{"formula": "Zn2LaBiO6", "sg": "R-3", "xc": "DFT (r2SCAN)", "electron band mass [m_0]": 0.49}
{"formula": "wurtzstannite Cu2HgGeS4", "case": "+0.75% biaxial strain parallel to (010)", "xc": "DFT (r2SCAN)", "cell volume per atom [Å³/atom]": 20.1, "measured": "unstrained Cu2HgGeS4 (I-42m): volume = 19.84 Å³/atom (diffraction)"}
{"formula": "SrFeAlSe4", "sg": "P4/nbm", "case": "P = 2 GPa", "xc": "hybrid DFT (HSE06)", "magnetic moment [μB/atom]": 0.71}
{"formula": "Co6RhNi", "sg": "Pmm2", "xc": "MGGAC", "magnetic moment [μB/atom]": 1.54}
{"formula": "Ti2PtAl3", "sg": "P63/mmc", "xc": "SCAN", "mean density of states in a window of roughly ±0.4 eV centred on EF [states/eV per atom]": 0.581, "spin polarisation of the electronic states near the Fermi level [%]": -14.45, "maximum site-projected spin moment [μ_B]": 0.897}
{"formula": "MnFe5PtNi", "sg": "Amm2", "xc": "DFT-PBEsol", "calculated E_gap [eV]": 0.00}
{"formula": "Pd2Ni3B2", "sg": "C2/m", "xc": "DFT (r2SCAN)", "ρ_calc [g/cm3]": 9.447, "average nearest-neighbor distance [angstrom]": 2.073, "cell length a [angstrom]": 8.301, "unit-cell edge length b [angstrom]": 2.940, "cell parameter along the c axis [angstrom]": 6.465, "β angle of the conventional unit cell [deg]": 113.8}
{"formula": "ScCuP2Se6", "sg": "P-31c", "xc": "rev-vdW-DF2", "cell volume per atom [Å³/atom]": 23.1}
{"formula": "BaInVF6", "sg": "P3m1", "case": "spins up-up-down", "xc": "DFT (LDA)", "maximum site-projected spin moment [μ_B]": 1.799, "E − E(FM start) [meV per V atom]": 5.733}
{"formula": "Na2SeCl2Br4", "sg": "I4/m", "xc": "hybrid DFT (HSE06)", "ρ_calc [g/cm3]": 3.272, "average nearest-neighbor distance [angstrom]": 2.617, "cell length a [angstrom]": 7.363, "cell parameter along the c axis [angstrom]": 9.651, "Na-site bond length averaged over the 12 nearest neighbours [angstrom]": 3.616}
{"formula": "Zr2NiS4", "sg": "Cm", "case": "ε = -4.5% along [010], all other strain components zero", "xc": "DFT-PBEsol", "energy difference ΔE with respect to the unstrained lattice [meV atom⁻¹]": 22.75, "longitudinal stress in uniaxial tension (+) or compression (−) [GPa]": -8.964}
{"formula": "Si4CSn3", "sg": "R3m", "xc": "SevenNet-0 (machine-learned potential)", "frequency of the lowest Γ-point optical mode (negative values denote imaginary frequencies) [cm-1]": 41.31}
{"formula": "Re3Si", "sg": "Fm-3m", "xc": "hybrid DFT (HSE06)", "cell volume per atom [Å³/atom]": 13.9}
{"formula": "Zr3PtPdNiCd3", "sg": "P-62m", "xc": "MACE-MPA-0 (machine-learned potential)", "cell volume per atom [Å³/atom]": 19.0}
{"formula": "Hf2TiCrN4", "sg": "Pmm2", "case": "-1.6% biaxial strain in the (100) plane", "xc": "hybrid DFT (HSE06)", "calculated E_gap [eV]": 0.00}
{"formula": "C5FeO5", "sg": "C2/c", "case": "+1.2% biaxial strain parallel to (100)", "xc": "PET-MAD-S 1.6+D3(BJ) (machine-learned potential)", "cell volume per atom [Å³/atom]": 15.3, "measured": "unstrained C5FeO5 (C2/c): volume = 16.01 Å³/atom (diffraction)"}
{"formula": "Hf3Co8Cu", "sg": "R3m", "xc": "DFT-PBEsol", "magnetic moment [μB/atom]": 0.42}
{"formula": "LaRh2Si2", "sg": "I4/mmm", "xc": "PBEsol+DMFT", "largest screened d-shell local moment in the paramagnetic phase [μ_B]": 0.046, "maximum equal-time d-shell moment [μ_B]": 1.189, "quasiparticle mass enhancement factor m*/mb": 1.041}
{"formula": "MnGe4S5", "sg": "I4", "case": "spins alternating (101) planes", "xc": "DFT-PBEsol", "ρ_calc [g/cm3]": 4.549, "average nearest-neighbor distance [angstrom]": 2.556}
{"formula": "RuGaF6", "sg": "R-3", "xc": "HSE03", "calculated E_gap [eV]": 2.46}
{"formula": "Ba2ZnSeO6", "sg": "Fm-3m", "case": "-1.2% axial strain in the [001] direction", "xc": "hybrid DFT (HSE06)", "calculated E_gap [eV]": 1.43}
{"formula": "C16H10ZnN4O2", "sg": "P-1", "case": "P = 6 GPa", "xc": "HSE06+D3", "d_max from O to its first coordination shell [angstrom]": 1.291, "volume change [%]": -18.58}
{"formula": "RhCo6Al", "sg": "P-6m2", "xc": "DFT (r2SCAN)", "E_form [eV per atom]": -0.07}
{"formula": "HfFe2Al", "sg": "Fm-3m", "case": "ε = +2% along [110], all other strain components zero", "xc": "DFT-PBEsol", "average nearest-neighbor distance [angstrom]": 2.576, "d_min(Hf–first shell) [angstrom]": 2.581, "d_max from Hf to its first coordination shell [angstrom]": 2.608}